DFT results

formula & symmetry & system & theory & remark & result & experiment \\
\hline
lanthanum sulfide LaS₂ & C2/m, #12 & - & r²SCAN & - & volume per atom 26.1 A^3/atom & LaS2 (Pnma): volume 22.93 Å³/atom (diffraction) \\
H4 Li4 O3 S1 & Pm, #6 & - & LDA & doubtful: it includes the strain energy of another functional's geometry & E_f -1.54 eV atom⁻¹ & - \\
titanium vanadium aluminum carbide Ti₃V₃Al₂C₄ & P3̄m1, #164 & - & r2SCAN+SOC & - & density of states within about 0.4 eV of the Fermi energy 0.392 states/eV per atom & - \\
Al3 As1 In1 N3 & Pm, #6 & at a pressure of 16 GPa & r²SCAN & - & lowest zone-centre optic mode frequency (negative when imaginary) 75.30 1/cm & - \\